DFT results

formula; space group; case; functional; result; measured
Ta5NbC4; P4/m; at 1.5 GPa; DFT-r2SCAN; "lattice constant a 6.175 Å; lattice constant c 3.142 Å; density 14.50 g/cm³; mean distance to the nearest neighbour 2.315 Å; shortest distance from C to its first shell of neighbours 2.306 Å; longest distance from C to its first shell of neighbours 2.627 Å"; -
TaNb2Cr2Mo; No. 65; +2.4% biaxial strain in the (010) plane; DFT-r2SCAN; "lattice constant a 3.246 Å; lattice constant b 4.446 Å; lattice constant c 13.11 Å; density 9.949 g/cm³; mean distance to the nearest neighbour 2.672 Å; shortest distance from Ta to its first shell of neighbours 2.653 Å"; -
ordered Hf0.5Zr0.5SeTe; No. 12; -0.8% biaxial strain in the (100) plane; r2SCAN+D3(BJ); "lattice constant a 14.65 Å; lattice constant b 3.841 Å; lattice constant c 6.642 Å; density 6.698 g/cm³; mean distance to the nearest neighbour 2.736 Å; shortest distance from Hf to its first shell of neighbours 2.663 Å"; -
GaAl5N5P; No. 156; +1% biaxial strain in the (0001) plane; DFT-PBEsol; "lattice constant a 3.242 Å; lattice constant c 15.76 Å; density 3.539 g/cm³; mean distance to the nearest neighbour 1.945 Å; shortest distance from P to its first shell of neighbours 2.211 Å; longest distance from P to its first shell of neighbours 2.385 Å"; -
ordered Sn0.5Si0.5O2; No. 82; +4.5% biaxial strain in the (001) plane; DFT-HSE06; "lattice constant a 5.555 Å; lattice constant c 7.560 Å; density 3.001 g/cm³; mean distance to the nearest neighbour 1.673 Å; shortest distance from O to its first shell of neighbours 1.622 Å; longest distance from O to its first shell of neighbours 1.622 Å"; -
MgIn2SeS3; P1; +2.4% uniaxial strain along [100]; DFT-r2SCAN; "lattice constant a 5.827 Å; lattice constant b 5.686 Å; lattice constant c 6.875 Å; density 3.833 g/cm³; mean distance to the nearest neighbour 2.485 Å; shortest distance from S to its first shell of neighbours 2.462 Å"; -
BaAs3; No. 12; +0.8% biaxial strain in the (001) plane; DFT-r2SCAN; "lattice constant a 10.30 Å; lattice constant b 7.902 Å; lattice constant c 6.072 Å; density 5.308 g/cm³; mean distance to the nearest neighbour 2.665 Å; shortest distance from Ba to its first shell of neighbours 3.290 Å"; BaAs3 (C2/m): a = 10.162 Å (quoted crystal data, on the paper's own axes)
Cu2CdVS2Se2; No. 42; -; DFT-r2SCAN; "lattice constant a 7.933 Å; lattice constant b 7.962 Å; lattice constant c 10.72 Å; density 5.025 g/cm³; mean distance to the nearest neighbour 2.327 Å"; -
Z-phase TaCrN; P4/nmm; -1.5% biaxial strain in the (001) plane; DFT-r2SCAN; "lattice constant a 2.950 Å; lattice constant c 7.439 Å; density 12.67 g/cm³; mean distance to the nearest neighbour 2.107 Å; shortest distance from Ta to its first shell of neighbours 2.119 Å; longest distance from Ta to its first shell of neighbours 2.343 Å"; -
FePtNi; No. 107; +2.4% biaxial strain in the (110) plane; DFT-r2SCAN; "lattice constant a 2.681 Å; lattice constant c 10.87 Å; density 13.18 g/cm³; mean distance to the nearest neighbour 2.532 Å; shortest distance from Fe to its first shell of neighbours 2.479 Å; longest distance from Fe to its first shell of neighbours 2.712 Å"; -
AgBO2; C2/c; -; HSE06+D3; "lattice constant a 6.192 Å; lattice constant b 8.382 Å; lattice constant c 4.028 Å; density 5.096 g/cm³; mean distance to the nearest neighbour 1.646 Å; β of the conventional cell 110.1 °"; -
Au2ZnSiS4; No. 31; -; DFT-HSE06; "lattice constant a 7.447 Å; lattice constant b 7.297 Å; lattice constant c 6.445 Å; density 5.838 g/cm³; mean distance to the nearest neighbour 2.218 Å; shortest distance from S to its first shell of neighbours 2.126 Å"; -